CsCl-type TmCd (Pm-3m): calculated and measured properties

Volume: calculated: PBEsol 25.25 Å³/atom; optB88-vdW 24.74 Å³/atom; LDA 23.99 Å³/atom; SevenNet-l3i5 (machine-learned potential) 25.39 Å³/atom; PBE0 25.03 Å³/atom; MS2 24.15 Å³/atom; AM05 24.1 Å³/atom; PBE 25.26 Å³/atom; vdW-DF-cx 24.04 Å³/atom; r2SCAN 24.7 Å³/atom; r²SCAN0 24.67 Å³/atom; SCAN 24.17 Å³/atom; HSE06 25.13 Å³/atom; revTPSS 24.16 Å³/atom | experiment: 24.21 Å³/atom (diffraction)
Lattice constant a: calculated: SCAN 3.643 Å; LAK 3.745 Å; HSE06 3.69 Å; LDA 3.634 Å; PBE0 3.686 Å; MS2 3.642 Å; PBEsol 3.696 Å; r²SCAN+rVV10 3.647 Å; PBE+D3 3.646 Å; PBE 3.697 Å; r2SCAN 3.668 Å; r²SCAN+D3 3.644 Å; rVV10 3.708 Å; BEEF-vdW 3.713 Å | experiment: 3.663 Å (CsCl type, 298 K); 3.66 Å; 3.645 Å (diffraction)